{"compound": "AgCuTh2P2O2", "space_group": "P-4m2", "method": "OFR2", "volume [Å³/atom]": 16.2}
{"compound": "AlS", "space_group": "I4/mmm", "method": "PBE0", "calculated band gap [eV]": 1.88}
{"compound": "Ir3Ru3V2", "space_group": "R-3m", "system": "1/1 superlattice", "method": "SOGGA", "calculated band gap [eV]": 0.00}
{"compound": "ZrHfCN", "space_group": "P-6m2", "system": "2/2 superlattice", "method": "PET-OMat-S (machine-learned potential)", "shear modulus (Hill average) [GPa]": 149.1, "Young's modulus (Hill average) [GPa]": 365.8, "highest zone-centre vibration of the computed cell [cm⁻¹]": 653.5, "Poisson's ratio (Hill average)": 0.227, "longitudinal speed of sound in a polycrystal [km/s]": 6.527, "transverse speed of sound in a polycrystal [km/s]": 3.881}
{"compound": "Pt3TaMg2", "space_group": "P4/mmm", "method": "HSE", "calculated band gap [eV]": 0.00}
{"compound": "Zn2Rb2AsP", "space_group": "P-3m1", "system": "2/2 superlattice", "method": "r²SCAN", "volume [Å³/atom]": 27.1}
{"compound": "ZnAlAu", "space_group": "P4/mmm", "system": "2/2 superlattice", "method": "SevenNet-0 (machine-learned potential)", "energy of formation [eV/atom]": -0.31}
{"compound": "Ti2ZnCdMg4", "space_group": "P4/mmm", "system": "1 + 1 superlattice", "method": "r²SCAN", "remark": "not the ground state", "spin polarisation near the Fermi level [%]": -3.20, "largest spin moment on one atom [μB]": 1.415}
{"compound": "AlB2-type CaSi2", "space_group": "P6/mmm", "measured": "CaSi2 (C12, R-3m): formation enthalpy -151 kJ/mol (298 K)", "method": "GGA-PBEsol", "energy of formation [eV/atom]": -0.36}
{"compound": "Al2PBi", "space_group": "R-3m", "method": "SevenNet-l3i5 (machine-learned potential)", "volume [Å³/atom]": 21.4}
{"compound": "NiBaS3", "space_group": "P63/mmc", "method": "v2-sregTM", "remark": "doubtful: the average over energy may be far from the value at the Fermi level itself, and can even change the other way", "density of states within about 0.4 eV of the Fermi level [states/eV per atom]": 0.396}
{"compound": "zinc-blende BP", "space_group": "F-43m", "method": "MGGAC", "hole mass (harmonic mean over directions) [m_e]": 0.282, "median energy of the optical transitions [eV]": 6.947}
{"compound": "NaKTe", "space_group": "P4/nmm", "method": "PET-MAD-S 1.6 (machine-learned potential)", "energy of formation [eV/atom]": -1.23}
{"compound": "Pd3Co4Fe", "space_group": "I4/mmm", "method": "LDA", "remark": "doubtful: it includes the strain energy of another functional's geometry", "energy of formation [eV/atom]": 0.11}
{"compound": "GaAlIn2Zr4", "space_group": "Cmmm", "system": "1/1 superlattice", "method": "HSE", "density of states within about 0.4 eV of the Fermi level [states/eV per atom]": 0.523}
{"compound": "NiCuCoSi3", "space_group": "R3m", "method": "PET-OMat-S (machine-learned potential)", "energy of formation [eV/atom]": -0.26}
{"compound": "GeSe2", "space_group": "I-42d", "method": "GGA-PBEsol", "median energy of the optical transitions [eV]": 4.355}
{"compound": "ZnSnO3", "system": "sheet, two layers, parallel, O over O", "method": "MACE-MPA-0+D3(BJ) (machine-learned potential)", "binding energy of the two layers [J/m²]": 0.193}
{"compound": "NiGe2", "space_group": "Pnnm", "method": "SG4", "volume [Å³/atom]": 15.0}
{"compound": "Rh3GdC", "space_group": "Pm-3m", "measured": "a = 4.142 Å (cubic perovskite, 300 K, powder XRD)", "method": "GGA-PBEsol", "lattice constant a [Å]": 4.135, "density [g/cm³]": 11.23, "mean distance to the nearest neighbour [Å]": 2.239, "mean distance from Rh to its 2 nearest neighbours [Å]": 2.067}
{"compound": "NiPdSi", "space_group": "P4/nmm", "method": "r2SCAN+rVV10", "density of states within about 0.4 eV of the Fermi level [states/eV per atom]": 0.164}
{"compound": "Co2IrMo", "space_group": "Amm2", "method": "r²SCAN", "volume [Å³/atom]": 12.7}
{"compound": "Ru3Mo2Nb", "space_group": "P-6m2", "method": "MACE-MPA-0 (machine-learned potential)", "energy of formation [eV/atom]": 0.07}
{"compound": "A15 Nb3Si", "space_group": "Pm-3n", "method": "GGA-PBEsol", "density of states within about 0.4 eV of the Fermi level [states/eV per atom]": 1.075}